Crystal	Symmetry	Functional	Atomic volume [Å³/atom]	experiment
Gd(OH)$_2$Br	No. 11	r2SCAN+rVV10	12.7	-
La$_5$Pd$_2$Au$_2$	No. 64	r2SCAN	28.0	-
C$_{12}$H$_{16}$N$_2$O	No. 2	r2SCAN+rVV10	8.6	-
PtGa$_3$	No. 63	r2SCAN	16.7	-
TiCo$_3$Ga$_2$	No. 123	r2SCAN	12.2	-
TlBa7(BO3)6	R-3	r2SCAN	15.2	-
Cs$_2$PuO$_5$	No. 123	r2SCAN+rVV10	23.3	-
CaNiPdO$_4$	No. 74	r2SCAN+U	12.3	-
SrCa$_3$Ru$_2$O$_8$	No. 45	r2SCAN	12.8	-
La$_2$NiC$_4$	No. 72	r2SCAN	15.3	-
CuRuTaO6	P42nm	r2SCAN	10.9	-
Ba$_2$FeIrO$_6$	No. 164	r2SCAN+U	13.4	-
Zr$_3$NiPd$_3$As$_4$	No. 6	r2SCAN	17.8	-
InGa$_5$	No. 65	r2SCAN	19.4	-
CsCu2SbCl6	R-3	r2SCAN+rVV10	31.5	-
RbPrIn$_2$Br$_6$	No. 146	r2SCAN+rVV10	37.9	-
Ta$_3$WMo$_2$	No. 123	r2SCAN	16.7	-
ScMg$_2$Au$_3$	No. 123	r2SCAN	18.1	-
Zr$_2$RhIrGe$_2$	No. 26	r2SCAN	16.7	-
MnSn2O2Br2	C2/m	r2SCAN+U+rVV10	21.4	-
ZrMnAs2	P4/nmm	r2SCAN	17.4	-
HfZr$_2$IrAg$_2$Al$_3$	No. 38	r2SCAN	18.1	-
2-manganese tetraphosphide	-	r2SCAN	14.5	volume 14.61 Å³/atom (diffraction)
Fr$_2$MnTe$_2$	No. 72	r2SCAN+rVV10	44.4	-